Simulation summary

| Compound | Symmetry | System | Functional | Remark | Result | observed |
|---|---|---|---|---|---|---|
| LuOI | P4/nmm, no. 129 | - | PBE+D3(BJ) | without LO-TO splitting | top zone-centre optical mode 543 cm⁻¹ | - |
| LaTaO4 | P2/c, no. 13 | uniaxial strain ε = +1% along [001] | r2SCAN+rVV10 | - | mh* (harmonic average over directions) 1.930 m0; total energy per atom referenced to zero strain 0.794 meV/atom; uniaxial stress (tension positive) 1.883 GPa | - |
| FeCo2 | P-6m2, no. 187 | - | PBEsol | - | calculated band gap Eg 0.00 eV | - |
| Bi2ScAlO6 | P4/mmm, no. 123 | - | PBEsol | - | B0 182 GPa | - |
| Ni5In2As | Pbam | - | PBE | - | E_form -0.10 eV per atom | - |
| Cd3HgZn2Se6 | Cm, no. 8 | - | PET-OMAD-S (machine-learned potential) | without LO-TO splitting | top zone-centre optical mode 208 cm⁻¹ | - |
| TlFeGeO4 | P213 | - | PBE+U | - | cell parameter a 8.159 Å | - |
| MgCl2 | Pmma, no. 51 | - | PET-OMat-S+D3(BJ) (machine-learned potential) | - | atomic volume 22.5 Å3/atom | MgCl2 (P-3m1): volume 22.68 Å³/atom (diffraction) |
| Mn3Cu3ZnAl5 | P4mm, no. 99 | uniaxial strain ε = +0.8% along [100] | PBEsol | - | atomic volume 12.7 Å3/atom | - |
| Co3Fe | C2/m, no. 12 | - | WC | - | near-Fermi-level density of states (DOS, window half-width ≈ 0.2 eV) 0.964 states/eV per atom; mean Fermi velocity ⟨vF⟩ 2.973 10⁵ m/s; DOS spin polarization near EF -48.60 %; maximum local spin moment 2.457 μ_B | - |
| Zn2SnGeN4 | Pc | at 5 GPa | PBE | - | atomic volume 12.4 Å3/atom | - |
| TiNbNO3 | P21 | - | PBEsol | - | B0 229 GPa | - |
| Na2PO8Cl | P3, no. 143 | - | RPBE | doubtful: it relaxed to a cell whose proportions differ from the given one's by over 8% | E_form -0.85 eV per atom | - |
| ordered In0.6Al0.4N | R3m, no. 160 | - | PBE | - | atomic volume 13.8 Å3/atom | - |
| MgSnZn2O4 | P3m1, no. 156 | - | SevenNet-l3i5 (machine-learned potential) | - | elastic modulus C11 134.2 GPa; elastic modulus C12 64.28 GPa; elastic modulus C13 44.49 GPa; elastic modulus C33 144.3 GPa; elastic modulus C44 -2.56 GPa | - |
| Ga3Al2NP4 | R3m, no. 160 | - | PBEsol | - | atomic volume 18.4 Å3/atom | - |